Computed values

In3Ru [P4_2/mnm]; DFT (r2SCAN); lattice thermal conductivity along the a axis at room temperature from the Boltzmann transport equation with r2SCAN 3.99 W/m-K; b-axis lattice thermal conductivity at room temperature from the Boltzmann transport equation with r2SCAN 3.99 W/m-K; lattice thermal conductivity along [001] at room temperature obtained by solving the BTE with r2SCAN force constants 3.33 W/m-K; thermal-conductivity-weighted median phonon mean free path at room temperature from r2SCAN BTE calculations 49.2 nm; isotope-pure κph at room temperature, averaged over directions (BTE, r2SCAN) 3.79 W/m-K; four-phonon contribution to the total scattering rate of heat-carrying phonons at room temperature (BTE, r2SCAN) 7.0 %; vs expt.: thermal conductivity 5.5 W/(m K) (300 K, less the electrons' part, lattice part), thermal conductivity 2 W/(m K) (polycrystal, 290 K, steady state)
TiGe7O16 [Cmmm]; DFT (r2SCAN); lattice thermal conductivity along the a axis at room temperature from the Boltzmann transport equation with r2SCAN 22.03 W/m-K; b-axis lattice thermal conductivity at room temperature from the Boltzmann transport equation with r2SCAN 20.17 W/m-K; lattice thermal conductivity along [001] at room temperature obtained by solving the BTE with r2SCAN force constants 43.92 W/m-K; thermal-conductivity-weighted median phonon mean free path at room temperature from r2SCAN BTE calculations 57.3 nm; isotope-pure κph at room temperature, averaged over directions (BTE, r2SCAN) 29.73 W/m-K; four-phonon contribution to the total scattering rate of heat-carrying phonons at room temperature (BTE, r2SCAN) 3.0 %
AgCd2InS4 [Cm]; r2SCAN+rVV10; lattice thermal conductivity along the a axis at room temperature from the Boltzmann transport equation with r2SCAN 0.96 W/m-K; b-axis lattice thermal conductivity at room temperature from the Boltzmann transport equation with r2SCAN 1.50 W/m-K; lattice thermal conductivity along [001] at room temperature obtained by solving the BTE with r2SCAN force constants 0.96 W/m-K; thermal-conductivity-weighted median phonon mean free path at room temperature from r2SCAN BTE calculations 7.0 nm; isotope-pure κph at room temperature, averaged over directions (BTE, r2SCAN) 1.14 W/m-K; four-phonon contribution to the total scattering rate of heat-carrying phonons at room temperature (BTE, r2SCAN) 36.6 %
Ge3Se2Te [P3m1]; r2SCAN+rVV10; lattice thermal conductivity along the a axis at room temperature from the Boltzmann transport equation with r2SCAN 2.55 W/m-K; b-axis lattice thermal conductivity at room temperature from the Boltzmann transport equation with r2SCAN 2.55 W/m-K; lattice thermal conductivity along [001] at room temperature obtained by solving the BTE with r2SCAN force constants 1.23 W/m-K; thermal-conductivity-weighted median phonon mean free path at room temperature from r2SCAN BTE calculations 7.9 nm; isotope-pure κph at room temperature, averaged over directions (BTE, r2SCAN) 2.14 W/m-K; four-phonon contribution to the total scattering rate of heat-carrying phonons at room temperature (BTE, r2SCAN) 10.4 %
corundum-type Mg4O9Ta2; DFT (r2SCAN); lattice thermal conductivity along the a axis at room temperature from the Boltzmann transport equation with r2SCAN 7.55 W/m-K; b-axis lattice thermal conductivity at room temperature from the Boltzmann transport equation with r2SCAN 7.55 W/m-K; lattice thermal conductivity along [001] at room temperature obtained by solving the BTE with r2SCAN force constants 8.50 W/m-K; thermal-conductivity-weighted median phonon mean free path at room temperature from r2SCAN BTE calculations 71.0 nm; isotope-pure κph at room temperature, averaged over directions (BTE, r2SCAN) 7.94 W/m-K; four-phonon contribution to the total scattering rate of heat-carrying phonons at room temperature (BTE, r2SCAN) 3.4 %
Be2SeTe [Pna2_1]; DFT (r2SCAN); lattice thermal conductivity along the a axis at room temperature from the Boltzmann transport equation with r2SCAN 33.56 W/m-K; b-axis lattice thermal conductivity at room temperature from the Boltzmann transport equation with r2SCAN 32.77 W/m-K; lattice thermal conductivity along [001] at room temperature obtained by solving the BTE with r2SCAN force constants 36.91 W/m-K; thermal-conductivity-weighted median phonon mean free path at room temperature from r2SCAN BTE calculations 201.8 nm; isotope-pure κph at room temperature, averaged over directions (BTE, r2SCAN) 51.52 W/m-K; four-phonon contribution to the total scattering rate of heat-carrying phonons at room temperature (BTE, r2SCAN) 5.0 %